Simulation summary

crystal & symmetry & case & theory & result & lab value \\
\hline
ordered Hf$_{0.5}$Zr$_{0.5}$Si & Amm2, No. 38 & - & WC & D(E) averaged from about 0.2 eV below to about 0.2 eV above E$_F$ 0.263 states/eV per atom; Fermi velocity averaged over the Fermi surface 4.935 10⁵ m/s & - \\
HfGeO$_4$ & I$\bar{4}$m2, No. 119 & - & PBEsol & cell volume per atom 12.2 Å³/atom & HfGeO4 (I41/a): volume 10.34 Å³/atom (diffraction) \\
Zr2TiNb6 & Fmmm & - & r2SCAN & cell volume per atom 19.0 Å³/atom & - \\
c-BAs & - & -1.5% [001] uniaxial strain & HISS & calculated smallest valence-to-conduction band gap at the same k-point 4.387 eV; energy difference ΔE with respect to the unstrained lattice 2.730 meV/atom; uniaxial stress (+ tensile, − compressive) -4.329 GPa & unstrained BAs (zinc blende, F-43m): smallest direct gap 4.12 eV (300 K, spectroscopic ellipsometry) \\